Computed values

GGA-PBEsol gives Cd incorporated on the Sb sublattice (next to 1 Se and 5 Te) in a sheet of Bi2Sb2SeTe5 (1 of 4 replaced) (remark: doubtful) a work function Φ of 5.1 eV. GGA-PBEsol gives the (100) surface of PtNiSi2 (space group Pmn2_1) (thickness t = 5.3 Å) a work function Φ of 4.6 eV. WC predicts that a (001)-oriented film of tellurium (ca. 10 Å thick) has a work function Φ of 4.6 eV. LDA predicts that the (100) surface of AgInCuSn (space group Pmn21) (6.2 Å film) has a work function Φ of 4.4 eV. r²SCAN predicts that the (10-11) surface of LaAu2 (space group P6/mmm) (thickness t = 5.4 Å) has a work function Φ of 3.4 eV. r²SCAN predicts that the (110) surface of CrTi3ZrN5 (space group I4mm) (thickness t = 4.3 Å) (remark: doubtful: the result may owe much to the strain of another method's geometry) has a work function Φ of 2.5 eV. GGA-PBE predicts that the (11-20) surface of PdZn (space group R-3m) (thickness t = 4.2 Å) has a work function Φ of 4.4 eV. LDA gives a sheet of NbSe2 (space group P63/mmc) (1 layer) a work function Φ of 5.8 eV. In the lab, NbSe2 (P63/mmc) shows a work function of 5.9 eV. GGA-PBE predicts that a (001)-oriented film of nickel monosilicide (ca. 11 Å thick) has a work function Φ of 4.4 eV. GGA-PBEsol gives the (110) surface of galena (PbS) (space group Fm-3m) (18.8 Å film) (remark: doubtful) a work function Φ of 4.1 eV. In the lab, PbS (Fm-3m) shows a work function of 4.8 eV. r²SCAN predicts that the (10-10) surface of TiMoN2 (space group P-3m1) (thickness t = 7.4 Å) has a work function Φ of 4.2 eV. LDA gives the (100) surface of CaFeCoP2 (space group I-4m2) (thickness t = 3.8 Å) (remark: doubtful) a work function Φ of 4.1 eV. PBEsol+D3(BJ) gives a sheet of GeSSe (space group P3m1) (1 layer) (remark: doubtful) a work function Φ of 5.5 eV. GGA-PBE gives the (100) surface of TaNbAsP (space group Imm2) (10.1 Å film) a work function Φ of 4.8 eV. GGA-PBEsol predicts that a (001)-oriented film of TiCu (ca. 12 Å thick) has a work function Φ of 3.3 eV. GGA-PBE predicts that the (10-10) surface of PdAuSn2 (space group P-3m1) (thickness t = 7.3 Å) has a work function Φ of 4.1 eV. GGA-PBE gives the (100) surface of Mn2InB2 (space group Cmmm) (4.3 Å film) (remark: doubtful) a work function Φ of 4.4 eV. GGA-PBEsol predicts that the (11-20) surface of WC-type niobium(III) nitride (thickness t = 7.3 Å) has a work function Φ of 4.1 eV. In experiments on NbN (phase not stated), the work function is 3.92 eV. GGA-PBEsol predicts that the (110) surface of aluminium (space group Fm-3m) (thickness t = 7.1 Å) has a work function Φ of 4.0 eV. As measured, the (110) surface of Al (Fm-3m) has a work function of 4.06 eV (fcc, (110) face). rVV10 predicts that the (100) surface of LaIrSi3 (space group I4mm) (thickness t = 8.5 Å) has a work function Φ of 4.2 eV. GGA-PBEsol predicts that the (110) surface of rocksalt gadolinium monosulfide (thickness t = 5.9 Å) (remark: not the ground state) has a work function Φ of 2.8 eV. WC gives the (11-20) surface of CSi3 (space group P3m1) (thickness t = 10.1 Å) a work function Φ of 4.6 eV. r²SCAN predicts that the (100) surface of D023 zirconium trialuminide (thickness t = 6.0 Å) has a work function Φ of 4.4 eV. When ZrAl3 (phase not stated) is measured, the work function is 3.31 eV (1400 K, approximate). GGA-PBE predicts that a (0001)-oriented film of elemental lead (ca. 12 Å thick) has a work function Φ of 3.7 eV. LDA predicts that the (100) surface of FeB-type hafnium monosilicide (space group Pnma) (thickness t = 17.0 Å) has a work function Φ of 3.1 eV. GGA-PBEsol gives the (101) surface of γ-zirconium monohydride (thickness t = 10.9 Å) a work function Φ of 3.9 eV. LDA predicts that a two-dimensional (2D) nanosheet of MoPBr (space group R3m) (2L) (remark: doubtful) has a work function Φ of 3.9 eV. GGA-PBE predicts that P incorporated on the Te sublattice in a sheet of tungsten(IV) telluride (1 of 24 replaced) (remark: doubtful) has a work function Φ of 4.7 eV. GGA-PBE gives the (001) surface of NbW2Si6 (space group C2/m) (thickness t = 18.1 Å) a work function Φ of 4.2 eV. GGA-PBEsol gives the (001) surface of rock-salt VC (space group Fm-3m) (16.5 Å film) a work function Φ of 4.3 eV. Measurements on VC (Fm-3m) find a work function of 3.85 eV (298 K). GGA-PBEsol predicts that the (100) surface of ordered W0.5Mo0.5 (space group Cmmm) (thickness t = 4.7 Å) has a work function Φ of 4.2 eV. LDA gives the (11-20) surface of Ca2Y2CAs2 (space group P-6m2) (thickness t = 8.3 Å) a work function Φ of 3.3 eV.